Computed values

stannite copper cadmium germanium sulfide; DFT-HSE06; volume: 20 Å^3/atom [expt.: Cu2CdGeS4 (Pmn21): volume = 19.85 Å³/atom (diffraction)]
CoPt2 in I4/mmm; MS-B86bl; near-Fermi-level density of states (DOS, window half-width ≈ 0.4 eV): 0.854 states/eV per atom; degree of spin polarisation around E$_F$: -15.17 %; largest local spin magnetic moment μ$_{spin}$: 2.128 μ_B
Mg2C in Fm-3m; mBJ; onset of the high-absorption region (α ≥ 10/μm): 2.985 eV; reflectance R at λ = 589 nm: 24.02 %; index of refraction at 589 nm: 2.923; Im(ñ) at 589 nm: 0.001; index of refraction at 193 nm: 2.452; Im(ñ) at 193 nm: 1.685
tetragonal Hf$_2$Ir$_3$ in I4/mmm; DFT (LDA); near-Fermi-level density of states (DOS, window half-width ≈ 0.4 eV): 0.749 states/eV per atom
monoclinic Cu$_6$GeSi in P2$_1$/m, (2+2) SL; DFT-r2SCAN; formation energy: 0.0 eV atom⁻¹
hexagonal SnZr$_3$ in P6$_3$/mmc; DFT-PBEsol; volume: 21 Å^3/atom [expt.: SnZr3 (Pm-3n): volume = 22.31 Å³/atom (diffraction)]
trigonal FIrTe in P3m1; DFT-r2SCAN (remark: doubtful: it includes the strain energy of another functional's geometry); formation energy: -0.8 eV atom⁻¹
Mo2RuPtSi2 in Pmc21, 1 + 1 superlattice; DFT-HSE06; calculated E$_{gap}$: 0.0 eV